DFT results

PBEsol predicts that Zn2PBr (P-6m2, #187) (remark: without LO-TO splitting) has an ω_max(Γ) of 193 1/cm. MACE-MPA-0 (machine-learned potential) predicts that rock-salt cesium chloride (remark: without LO-TO splitting) has an ω_max(Γ) of 101 1/cm. Experiment gives CsCl (Pm-3m) a highest zone-centre phonon of 101 cm⁻¹ (film, far-infrared transmission). PBE gives a freestanding sheet of cadmium fluoride (+2% biaxial strain in its plane) an EA of 4.9 eV. SevenNet-0 (machine-learned potential) predicts that TaNbC2 (P-6m2) (remark: without LO-TO splitting) has an ω_max(Γ) of 590 1/cm. r2SCAN+rVV10 predicts that Sc2Ge2Te5 (P-3m1, #164) (+0.5% biaxial strain in the (11-20) plane) has an elastic strain energy of 0.276 meV per atom and an average in-plane stress (tensile positive) of 0.372 GPa. vdW-DF-cx gives Ru4SiGe3 (R3, #146) (remark: doubtful: the gap is so narrow that the bands may be crossed or inverted) a calculated bandgap of 0.1 eV. PBE predicts that Cs2BaPbCl6 (P4/mmm, #123) (at 2 GPa) has a length of lattice vector a of 5.731 angstrom, a unit-cell edge length c of 11.44 angstrom, a volumetric mass density of 3.637 g/cc, a mean nearest-neighbour distance of 3.056 angstrom, a shortest bond length from Pb to its first coordination sphere of 2.774 angstrom and a maximum first-shell Pb–neighbour separation r_max of 2.865 angstrom. PBE gives Ni2In2SnSb (P-4m2, #115) a density of states N(E) averaged over approximately E_F ± 0.2 eV of 0.434 states/eV per atom. PBEsol predicts that SnGe2O6 (C222, #21) has a calculated direct band gap of 2.549 eV. PET-MAD-S 1.6 (machine-learned potential) predicts that MgZn2O3 (P3m1, #156) has a lowest optical phonon frequency at Γ (imaginary shown as negative) of 81.79 1/cm. LDA predicts that Al2AsSb (R3m, #160) (+4.5% shear strain between [1-100] and [0001]) (remark: without LO-TO splitting) has an ω_max(Γ) of 360 1/cm. PBE gives ZrMoPtSe6 (R3, #146) a magnetization M of 0.0 Bohr magnetons per atom. LDA gives B2 RuNb a volume per atom of 15 Å³/atom. In the lab, RuNb (Pm-3m) shows a volume of 16.14 Å³/atom (diffraction). PBE gives ilmenite-type NaNbO3 (R-3) a calculated direct band gap of 4.039 eV. Experiment gives NaNbO3 (Pbcm) a smallest direct gap of 4.45 eV (295 K, spectroscopic ellipsometry). PBE gives Mg4SiGe (R-3m, #166) (+0.8% biaxial strain in the (0001) plane) a volume per atom of 22 Å³/atom. GFN1-xTB (tight binding) predicts that SiGe (P-3m1) (+1.2% biaxial strain in the (0001) plane) has a lowest optical phonon frequency at Γ (imaginary shown as negative) of 48.34 1/cm. PBE predicts that Pb2TiRuO6 (I4/m) has a magnetization M of 0.2 Bohr magnetons per atom. PBEsol predicts that BaSrHf2O6 (Fm-3m) has a calculated direct band gap of 3.590 eV. PBEsol gives ScGaN2 (Imma, #74) a total-energy difference E − E(ordered P4/mmm) of -31.65 meV per atom. HSE06@PBE predicts that AlInSb2 (P-4m2, #115) (+1.5% uniaxial strain along [001]) has a calculated bandgap of 1.3 eV. r2SCAN predicts that gamma-TaNO (+1.6% biaxial strain in the (001) plane) has an average in-plane stress (tensile positive) of 7.622 GPa. PBE+U predicts that CsMnNiF5 (C2/c, #15) has a formation energy from the elements of -2.7 eV atom⁻¹. GW (G0W0 from PBEsol) predicts that GaAlN2 (P3m1, #156) has a calculated bandgap of 3.9 eV. PET-OMat-S (machine-learned potential) gives CuPt-ordered InGaP2 (R3m) (+1.5% uniaxial strain along [0001]) a volume per atom of 24 Å³/atom. MACE-MPA-0+D3(BJ) (machine-learned potential) gives MoSSe (P63mc) (+0.8% biaxial strain in the (0001) plane) an elastic strain energy of 2.093 meV per atom and an average in-plane stress (tensile positive) of 2.186 GPa. PBEsol predicts that KBr (Pm-3m) (on the lattice of TlBr) (remark: without LO-TO splitting) has an ω_max(Γ) of 96 1/cm. Measurements on KBr (Fm-3m) find a highest zone-centre phonon of 115 cm⁻¹ (film, far-infrared transmission). SCAN gives lithium antimonate (R-3, #148) (-3% biaxial strain in the (11-20) plane) a volume per atom of 11 Å³/atom. Measurements on unstrained LiSbO3 (Pnna) find a volume of 10.78 Å³/atom (diffraction). WC gives a sheet of MgFeClBr3 a WF of 5.1 eV. MS2 gives Hf8C3N3 (C2/m) (C2/m order with 67% unlike pairs) (remark: doubtful: it includes the strain energy of another functional's geometry) an energy per atom referenced to the C2/m-ordered phase with 33% unlike pairs of -12.05 meV per atom. HSEsol predicts that a freestanding sheet of ScAsSe2Te (on the lattice of ScSbSe2Te) (remark: doubtful) has a valence band maximum below the vacuum level of 5.3 eV. PBE gives TiTaCAl (R3m, #160) (-1.5% uniaxial strain along [11-20]) a calculated bandgap of 0.0 eV. PBE gives BaSrRu2O6 (Pmma, #51) (Pmma order with 67% unlike pairs) (remark: doubtful: it includes the strain energy of another functional's geometry) a formation energy from the elements of -1.7 eV atom⁻¹.